Calculated properties

We ran HSE12s on tetragonal Ti₄Al₃ (space group I4/mmm) and found that its computed VBM–CBM gap is 0.00 eV.
We ran DFT-LDA on orthorhombic NiP₂ (space group Pnnm) (constrained to the NiAs₂ lattice) and found that its average DOS within approximately ±0.2 eV of the Fermi level is 0.396 states/eV per atom.
When monoclinic WOBr₂I₂ (space group C2/m) is calculated with rVV10, the lowest Γ-point phonon frequency excluding acoustic modes (imaginary reported as negative) is 29.72 1/cm.
When tetragonal Na₃TaSe₄ (space group I4̄2m) is calculated with sX-LDA, the computed smallest valence-to-conduction band gap at the same k-point is 2.905 eV.
We ran DFT (PBEsol) on tetragonal WPd₂In (space group P4/mmm) and found that its average DOS within approximately ±0.2 eV of the Fermi level is 0.618 states/eV per atom, its Voigt–Reuss–Hill shear modulus is 70.30 GPa, its Young's modulus E in the Hill approximation is 187.7 GPa, its single-crystal elastic constant C11 is 314.1 GPa, its single-crystal elastic constant C12 is 111.3 GPa and its single-crystal elastic constant C13 is 151.4 GPa.
We ran HSE06 hybrid DFT on Fe3Ga (space group Immm) (+2% uniaxial strain along [010], other dimensions held) (remark: without LO-TO splitting) and found that its highest Γ-point phonon frequency is 262 1/cm.
We ran PBEsol+U on monoclinic RuFeP₄ (space group P2/m) and found that its volume per atom is 13.3 Å³/atom.
When tetragonal Rh₄IrAl₅ (space group P4/mmm) is calculated with PET-OMat-S (machine-learned potential), the heat of formation is -1.06 eV per atom.
When Heusler MnFe₂Si ((110) in-plane biaxial strain of -0.8%) is calculated with HSE06 hybrid DFT (remark: doubtful; without LO-TO splitting), the highest Γ-point phonon frequency is 312 1/cm.
When orthorhombic Ba₅SSe₄ (space group Immm) is calculated with PBEsol+D3(BJ) (remark: doubtful: it includes the strain energy of another functional's geometry), the heat of formation is -2.09 eV per atom.
When hexagonal Mg₆SeS₅ (space group P6̄2m) is calculated with DFT (PBEsol), the εs is 14.1.
We ran HSE06+D3(BJ) on Sn2S3Se (space group Pmn21) and found that its volume per atom is 22.6 Å³/atom.
We ran DFT-LDA on Ba3O2S (space group P-3m1) and found that its hole conductivity effective mass (directional harmonic mean) is 0.866 m_0.
We ran GFN1-xTB (tight binding) on In3BP4 (space group P-4m2) and found that its Voigt–Reuss–Hill shear modulus is 25.96 GPa, its Young's modulus E in the Hill approximation is 70.40 GPa, its single-crystal elastic constant C11 is 112.5 GPa, its single-crystal elastic constant C12 is 53.66 GPa, its single-crystal elastic constant C13 is 69.72 GPa and its single-crystal elastic constant C33 is 129.6 GPa.
We ran N12 on rhombohedral Pd₂CuSn₄ (space group R3̄m) and found that its volume per atom is 20.5 Å³/atom.
We ran DFT (PBEsol) on tetragonal Al₄Ge (space group I4/m) and found that its average DOS within approximately ±0.2 eV of the Fermi level is 0.398 states/eV per atom.
We ran PET-OMAD-S (machine-learned potential) on Li3Ti3Ir3SnSi2 (space group Imm2) (+2.25% biaxial strain in the (100) plane, other dimensions held) and found that its energy difference ΔE with respect to the unstrained lattice is 15.37 meV/atom and its average of the two in-plane principal stresses (tension taken as positive) is 7.534 GPa.
When Mo3S2Se3Te (space group Cm) is calculated with rVV10, the hole conductivity effective mass (directional harmonic mean) is 0.977 m_0.
We ran vdW-DF3-opt1 on monoclinic AlInGa₄P₄Sb₂ (space group C2) and found that its hole conductivity effective mass (directional harmonic mean) is 0.121 m_0 and its energy relative to the composition-weighted average of InGa₂P₂Sb and AlGa₂P₂Sb in their Imm2 forms is -0.311 meV/atom.
When orthorhombic SrCa₃Te₄ (space group Cmmm) is calculated with HSE06 hybrid DFT, the computed VBM–CBM gap is 2.36 eV.
We ran r2SCAN+SOC on tetragonal YPt₃Ga₄ (space group P4/mmm) and found that its heat of formation is -0.84 eV per atom.
When B19 VPt (under uniaxial strain of +1.5% in the [001] direction) is calculated with r2SCAN meta-GGA, the lattice parameter along the a axis is 4.353 Å, the lattice parameter b is 2.676 Å, the unit cell dimension c is 4.849 Å, the mass density is 14.47 g/cm3, the mean nearest-neighbour distance is 2.658 Å and the shortest Pt–X distance (X in the first shell) is 2.658 Å. Measurements on VPt (Pmma) find a = 4.413, b = 2.693, c = 4.767 Å (X-ray powder diffraction, on the paper's own axes).
We ran DFT (PBEsol) on rhombohedral Ta₂WB₆ (space group R3̄m) and found that its average DOS within approximately ±0.2 eV of the Fermi level is 0.395 states/eV per atom, its Voigt–Reuss–Hill shear modulus is 185.0 GPa, its Young's modulus E in the Hill approximation is 465.4 GPa, its single-crystal elastic constant C11 is 610.4 GPa, its single-crystal elastic constant C12 is 164.0 GPa and its single-crystal elastic constant C13 is 234.9 GPa.
We ran DFT-LDA on tetragonal AlP (space group P4₂/mnm) and found that its computed VBM–CBM gap is 1.66 eV. Experimentally, AlP (F-43m) has a band gap of 2.43 eV.
We ran MACE-MPA-0 (machine-learned potential) on orthorhombic Sr₂Au₂ZnSi₅ (space group Amm2) (under uniaxial strain of +0.5% in the [100] direction) and found that its volume per atom is 20.1 Å³/atom.
When orthorhombic Ba₃Ca (space group Cmmm) is calculated with MS1, the volume per atom is 60.3 Å³/atom.
We ran r2SCAN meta-GGA on hexagonal MnO (space group P6₃mc) (constrained to the CdO lattice) (remark: without LO-TO splitting) and found that its highest Γ-point phonon frequency is 397 1/cm. In the lab, unstrained MnO (Fm-3m) shows a highest zone-centre phonon of 267 cm⁻¹ (295 K, infrared reflectivity).
When rhombohedral In₃GaN₃Sb (space group R3m) is calculated with r2SCAN+SOC, the volume per atom is 18.4 Å³/atom.
We ran r2SCAN meta-GGA on L21 Co₂FeSi (+2.25% biaxial (001) strain at constant perpendicular cell length) and found that its magnetization M is 1.50 μB/atom. As measured, unstrained Co2FeSi (L2_1 Heusler, Fm-3m) has a saturation moment per atom of 1.5 μB.
We ran r2SCAN+rVV10 on orthorhombic MoGaO₄ (space group Cmmm) (remark: doubtful: it includes the strain energy of another functional's geometry) and found that its heat of formation is -2.14 eV per atom.
When KLi4NBr2 (space group R-3m) is calculated with r2SCAN+D4 (remark: doubtful: it includes the strain energy of another functional's geometry), the heat of formation is -1.18 eV per atom.
When trigonal BaLa₃Al₈ (space group P3m1) is calculated with DFT-LDA (remark: doubtful: it includes the strain energy of another functional's geometry), the heat of formation is -0.40 eV per atom.